DFT results

Task: estimate the DFT-PBEsol result for Fe₂PS₅ [Imma, No. 74].
Answer: volume per atom 17 Å^3/atom

Q: What does DFT-PBEsol give for Pt₃TeSe₅ [P31m, No. 157]?
A: The volume per atom is 21 Å^3/atom.

Task: estimate the DFT-PBE result for ordered W₀.₅Mo₀.₅Al₅ [P312, No. 149] (under biaxial strain of +1% in the (101̄0) plane).
Answer: volume per atom 16 Å^3/atom

Task: estimate the DFT-PBE result for ordered Ta₀.₅Nb₀.₅SbO₅ [Pm, No. 6].
Answer: volume per atom 14 Å^3/atom

Task: estimate the DFT-PBE result for AuAg intermetallic [P6₃/mmc, No. 194].
Answer: volume per atom 21 Å^3/atom

Q: What does GFN1-xTB (tight binding) give for CuPt-ordered GaP₀.₅As₀.₅?
A: The volume per atom is 23 Å^3/atom.

Task: estimate the DFT (LDA) result for ordered CdSe₀.₄Te₀.₆ [I4̄m2, No. 119].
Answer: volume per atom 31 Å^3/atom

Q: What does GFN1-xTB (tight binding) give for VTiCN [P4/mmm, No. 123]?
A: The volume per atom is 9 Å^3/atom.

Task: estimate the DFT-PBEsol result for ordered Mg₀.₃₇₅Zn₀.₆₂₅O [Pm, No. 6] (42% unlike-species pairs, Pm ordering).
Answer: volume per atom 12 Å^3/atom

Q: What does DFT-PBEsol give for Zr₄CAs₄ [I4/mmm, No. 139] (under biaxial strain of +4.5% in the (001) plane)?
A: The volume per atom is 27 Å^3/atom.

Task: estimate the DFT-PBE result for ordered Hf₀.₅Zr₀.₅O₂ [P4̄m2, No. 115] (+3% [110] uniaxial strain).
Answer: volume per atom 12 Å^3/atom

Q: What does revTPSS give for cubic TiC (under 9 GPa)?
A: The volume per atom is 10 Å^3/atom.
When TiC (Fm-3m) at ambient pressure is measured, the volume is 10.13 Å³/atom (diffraction).

Task: estimate the PET-OMat-S (machine-learned potential) result for InGa3Al2N6 [P-4m2].
Answer: volume per atom 12 Å^3/atom

Task: estimate the DFT-PBEsol result for face-centered cubic Ru.
Answer: volume per atom 13 Å^3/atom
Experimentally, Ru (P63/mmc) has a volume of 13.57 Å³/atom (diffraction).

Q: What does PW91 give for Ti2N2O [Cmc21]?
A: The volume per atom is 17 Å^3/atom.

Q: What does PET-OMAD-S (machine-learned potential) give for W₃Al₅ intermetallic [P4/mmm, No. 123]?
A: The volume per atom is 15 Å^3/atom.